Simulation summary

At the PBE+D3 level, potassium sulfide (Fm-3m, #225) (at 4 GPa) shows a calculated band gap of 2.86 eV.
According to PBEsol on HSE06 bands+SOC, ScAlN2 (P-4m2, #115) (biaxially strained by -1.6% in the (001) plane) (remark: doubtful) has a directionally averaged electron mobility at room temperature of 253.0 cm2/V·s, an average in-plane electron mobility at room temperature (strain plane) of 270.4 cm2/V·s, an electron drift mobility at room temperature, perpendicular to the strain plane of 218.3 cm2/V·s, a hole mobility μ_h at room temperature (averaged over directions) of 56.60 cm2/V·s, an average hole mobility in the strained plane at room temperature of 31.60 cm2/V·s and a hole drift mobility perpendicular to the plane of strain (T = 300 K) of 106.6 cm2/V·s.
According to r2SCAN, merenskyite (palladium ditelluride) (at 1 GPa) has a ρλ perpendicular to the c-axis of 13.05 10⁻¹⁶ Ω m² and a ρλ along the c-axis of 15.21 10⁻¹⁶ Ω m².
At the r2SCAN level, potassium arsenide (P63/mmc, #194) shows a calculated lowest direct bandgap of 0.618 eV.
At the r2SCAN level, gallium (Cmce, #64) shows a lowest zone-center optical phonon frequency (negative if imaginary) of 67.09 cm⁻¹.
At the PBE level, B2 MgAg shows a B_0 of 64 GPa. Experiment gives it a bulk modulus of 67.6 GPa (beta', single crystal, 150 K, from single-crystal elastic constants).
At the GW (G₀W₀@PBE) level, B1 rubidium hydride shows a calculated band gap of 5.08 eV. In the lab, RbH (Fm-3m) shows an optical gap of 4.91 eV (at an unstated temperature, by optical transmission).
According to r2SCAN, HfTi2N3 (I4/mmm) has an elastic stiffness c33 of 539.8 GPa, an elastic stiffness c44 of 149.6 GPa, a Drude ħω_p (rms average over x, y and z) of 6.708 eV, a basal-plane Drude plasma energy ħω_p of 7.830 eV, a c-axis unscreened plasma energy of 3.516 eV and a ρ_0λ averaged over transport directions of 7.878 10⁻¹⁶ Ω m².